Computed values

r²SCAN gives SrNiN in P4₂/mmc, tetragonal (treated as non-magnetic) a volume of 16.5 Å³ per atom.

VASP (PBE, initial state) predicts that the dimerized surface of H₂N–Si–Si–F units strained by +2% has a N 1s shift of -0.31 eV.

r2SCAN+U predicts that LiCrGeO4 in Imma has a volume of 9.9 Å³ per atom.

PET-MAD, by classical dynamics gives Cs₂Ag₂SnS₄ in P2/c, monoclinic (element: Ag, temperature: 600, vacancies: 0) an activation energy of Ag's diffusion in the perfect crystal, in dynamics under a universal potential of 0.93 eV.

the study of doping limits (r2SCAN+rVV10, against HSE06's band edges) gives RbLuSe₂ in R3̄m, rhombohedral a p-type doping limit above the valence-band top of -0.67 eV and a n-type doping limit below the conduction-band bottom of -0.77 eV.

HSE gives FeSi-type RuGe a calculated least direct gap of 0.71 eV. As measured, it has a band gap of 0.15 eV (B20 cubic, ceramic, electrical resistivity).

GGA-PBE predicts that the alpha-tantalum hemicarbide(011̄2) surface in P3̄m1, trigonal has a work function of 3.73 eV.

r2SCAN+rVV10 predicts that YTe₅ in Fmm2, orthorhombic (treated as non-magnetic) has a volume of 36.6 Å³ per atom.